vdW-DF3-opt1 run on lithium tetraselenophosphate in I-42m finished: lowest optical phonon at the zone centre (negative if imaginary) = 46.94 cm⁻¹
r2SCAN+D3(BJ) run on C2CuN2Se2 in C2/m finished: density = 3.667 g/cm³, mean distance to the nearest neighbour = 1.537 Å, lattice constant a = 12.14 Å, lattice constant b = 3.540 Å, lattice constant c = 5.795 Å, β of the conventional cell = 95.83 °
HSE06+D3 run on cyclohexaselenium (elemental selenium), under 3 GPa pressure (remark: doubtful: two programs disagree under rev-vdW-DF2) finished: calculated smallest direct gap = 2.067 eV [measured: Se (P3221) at ambient pressure: smallest direct gap 1.95 eV (at an unstated temperature)]
r2SCAN meta-GGA run on Pt3FeY2Si4 in P-4m2 finished: volume = 17 Å³ per atom
r2SCAN meta-GGA run on VRuNiSi3 in R3m finished: energy of formation = -0.3 eV per atom
PET-MAD-S 1.6 (machine-learned potential) run on Cu3Se2 in R32, under 12 GPa pressure finished: volume = 15 Å³ per atom [measured: Cu3Se2 (P-421m) at ambient pressure: volume 17.54 Å³/atom (diffraction)]
PET-OMat-S (machine-learned potential) run on Al6CuRh in P-6m2 finished: volume = 16 Å³ per atom
PBEsol+DMFT run on Co4NiCu3 in R-3m, at 5 GPa finished: largest lasting moment of a d shell in the paramagnet = 0.879 μB, largest instantaneous moment of a d shell = 1.607 μB, mass enhancement of the quasiparticles = 2.334
r2SCAN+D3(BJ) run on C12H10CuN12 in P-1, (001) in-plane biaxial strain of +1.5% finished: lattice constant a = 6.347 Å, lattice constant b = 7.200 Å, lattice constant c = 9.100 Å, density = 1.729 g/cm³, mean distance to the nearest neighbour = 1.169 Å, shortest distance from H to its first shell of neighbours = 1.009 Å
r2SCAN meta-GGA run on NiIrMo2Si2 in F-43m, under 4 GPa pressure finished: volume = 15 Å³ per atom
TASK run on ZrLi2Br6 in P-31m (remark: doubtful) finished: mean electron mass = 3.73 electron masses
HISS run on Mo2Ag2CuAl3 in P4mm finished: calculated band gap = 0.0 eV
DFT (PBEsol) run on Cd5Mg2Se7 in R3m finished: hole mass (harmonic mean over directions) = 0.265 m_e
r2SCAN meta-GGA run on Zr2HfN2 in Immm finished: elastic Debye temperature = 461.8 K
DFT (PBEsol) run on CoFeRh8 in Cmmm finished: volume = 13 Å³ per atom
r2SCAN meta-GGA run on Cs4IrS4 in C2/m (remark: not the ground state) finished: net moment = 0.3 μB per atom
MACE-MPA-0+D3(BJ) (machine-learned potential) run on ZnBa2B2O6 in R-3m finished: lowest optical phonon at the zone centre (negative if imaginary) = 36.32 cm⁻¹
HSE06 hybrid DFT run on HfZr3Pb2As2 in P-3m1, P-3m1 order with 0% unlike pairs (remark: doubtful: it includes the strain energy of another functional's geometry) finished: energy of formation = -0.7 eV per atom
PET-OMAD-S (machine-learned potential) run on AgHSe in Cc (remark: doubtful: the cell is unstable against strain in DFT) finished: shear modulus (Hill average) = 8.19 GPa, Young's modulus (Hill average) = 22.34 GPa, Poisson's ratio (Hill average) = 0.364, longitudinal speed of sound in a polycrystal = 2.603 km/s, transverse speed of sound in a polycrystal = 1.204 km/s, elastic Debye temperature = 152.9 K
mTASK run on TaNa2CsSe3O in Cm, under 1 GPa pressure (remark: doubtful) finished: mean electron mass = 2.62 electron masses
SevenNet-0 (machine-learned potential) run on LuY4LaO9 in Cm finished: lowest optical phonon at the zone centre (negative if imaginary) = 69.85 cm⁻¹
DFT (PBEsol) run on Zr3TiC2In2 in P3m1 finished: bulk modulus = 130 GPa
r2SCAN meta-GGA run on Bi4SrBaO12 in C2/m, (001)-plane biaxial strain: +1.6%, cell clamped out of plane finished: mean electron mass = 0.43 electron masses
DFT (PBEsol) run on AgTbLa2 in P4/mmm finished: net moment = 1.6 μB per atom
HSE06 hybrid DFT run on Co4Y3As4 in Immm finished: volume = 16 Å³ per atom
DFT (PBEsol) run on Cu2LuSi in Cmcm, (100) in-plane biaxial strain of -1% finished: density of states within about 0.2 eV of the Fermi level = 0.437 states/eV per atom, energy relative to the unstrained cell = 1.878 meV/atom, mean in-plane stress, positive in tension = -1.692 GPa
DFT (PBEsol) run on Ga5AlIn2P6Sb2 in Pm finished: volume = 24 Å³ per atom
PBEsol+D3(BJ) run on cubic lanthanum aluminum oxide, (001) in-plane biaxial strain of -2% finished: energy relative to the unstrained cell = 12.43 meV/atom, mean in-plane stress, positive in tension = -9.703 GPa
OFR2 run on Pt7Ni4 in P-1, +2% biaxial strain in the (010) plane finished: net moment = 0.5 μB per atom
DFT (PBEsol) run on In5AuSc in P4/mmm, uniaxial [001] strain of -3% finished: volume = 23 Å³ per atom
HSE06 hybrid DFT run on Al4GaN5 in I4/m, uniaxial [100] strain of -3% finished: mean electron mass = 0.38 electron masses
HSE06 hybrid DFT run on BaCaV2O7 in C2 finished: elastic Debye temperature = 344.1 K